Computed values

θ-dinickel silicide was studied in MACE-MPA-0 (machine-learned potential), where its average volume per atom equals 11.0 Å3/atom. Measurements on it find a volume of 10.51 Å³/atom (diffraction).